DFT results

According to LDA, HfZn [Pm-3m] has a calculated band gap Eg of 0.0 eV.
At the HSE06 level, TaNi6Cu [P-6m2] shows a calculated band gap Eg of 0.0 eV.
According to HSE06, wolframite indium tantalate (shear strain of +6.75% between the [100] and [010] directions) has a calculated band gap Eg of 5.3 eV.
At the HSE06 level, GdOF [R-3m] shows a calculated band gap Eg of 6.2 eV.
According to HSE06, MnRh2Al3 [P4/mmm] (-1.5% biaxial strain in the (001) plane) has a calculated band gap Eg of 0.0 eV.
At the LAK level, Ca2FeCo3Si2P2 [C2] (biaxially strained by +1.2% in the (001) plane) shows a calculated band gap Eg of 0.0 eV.
According to HSE06@PBE, vacancy-ordered double perovskite cesium tellurium chloride has a calculated band gap Eg of 3.5 eV. As measured, Cs2TeCl6 (Fm-3m) has an optical gap of 3.15 eV (powder, 300 K, UV-vis absorption).
According to HSE06, MgPdZn2 [P4/mmm] has a calculated band gap Eg of 0.0 eV.
At the PBEsol level, CdZn4S5 [R3m] (shear strain of +5.4% between the [0001] and [11-20] directions) shows a calculated band gap Eg of 1.5 eV. In the lab, CdZn4S5 (alloy, F-43m) shows a band gap of 3.25 eV (film, 190 nm, optical absorption).
According to rSCAN, TiSi2C3 [P3m1] (at 10 GPa) has a calculated band gap Eg of 1.5 eV.
At the HSE06 level, barium hexafluoropalladate [Fm-3m] shows a calculated band gap Eg of 4.5 eV.
According to HSE06, LaScCu2 [P4/mmm] (with the lattice vectors of LaScZn2) has a calculated band gap Eg of 0.0 eV.